First-principles data

anatase TiO2 with 1 Dy for Ti and 1 Ta for Ti in 8 formula units, lowest arrangement found, stress-free, space group Cm, the ideal anatase cell's axes a ≤ b by DFT-LDA (remark: not checked against measurements) → unit-cell edge length a 3.755 Å, lattice parameter b 3.800 Å, c lattice parameter 10.037 Å, V/Z 35.80 Å^3, maximum angular distortion of the unit cell from 90° 0.7 °
cation-deficient wurtzite Zn0.67Mg0.33O with 4.17% of cation sites vacant to compensate Sn on 4.17% of cation sites, cell and ions relaxed to zero stress, single Zn28Mg16Sn2O48 SQS cell by r2SCAN+rVV10 (remark: not checked against measurements) → unit-cell edge length a 3.292 Å, c-axis lattice constant 4.975 Å
MgZn2-type LuOs2 by RPBE → lattice parameter along the a axis 5.3098 Å, c lattice constant 8.786 Å; vs lab value: a = 5.257, c = 8.661 Å (hexagonal Laves C14, MgZn2-type, 300 K, powder XRD)
In-doped rocksalt AlN with 8.33% of the cation sites substituted, cell and ions relaxed to zero stress, single Al44In4N48 SQS cell by r²SCAN (remark: not checked against measurements) → unit-cell edge length a 4.105 Å